{"formula": "Re2MoO9", "sg": "Cmmm", "xc": "PBE", "volume [Å³ per atom]": 15.1}
{"formula": "cubic aluminum antimonide", "sg": "F-43m, no. 216", "xc": "PET-OMAD-S (machine-learned potential)", "volume [Å³ per atom]": 29.2, "experimental value": "volume = 28.86 Å³/atom (diffraction)"}
{"formula": "NaCl-type cesium iodide", "xc": "LDA", "volume [Å³ per atom]": 51.3, "experimental value": "CsI (Pm-3m): volume = 47.62 Å³/atom (diffraction)"}
{"formula": "Re2B", "sg": "I4/mcm", "xc": "LDA", "volume [Å³ per atom]": 11.2}
{"formula": "Cs6OBrCl3", "sg": "R-3c", "xc": "r2SCAN", "volume [Å³ per atom]": 40.0}
{"formula": "hexagonal tantalum mononitride", "sg": "P6_3/mmc, no. 194", "xc": "PBEsol", "volume [Å³ per atom]": 10.6, "experimental value": "volume = 9.89 Å³/atom (diffraction)"}
{"formula": "cubic Al4As3P", "sg": "P-43m, no. 215", "xc": "PET-MAD-S 1.6 (machine-learned potential)", "volume [Å³ per atom]": 22.3}
{"formula": "SiC", "sg": "Cm", "xc": "r2SCAN", "volume [Å³ per atom]": 11.0, "experimental value": "SiC (R3m): volume = 10.33 Å³/atom (diffraction)"}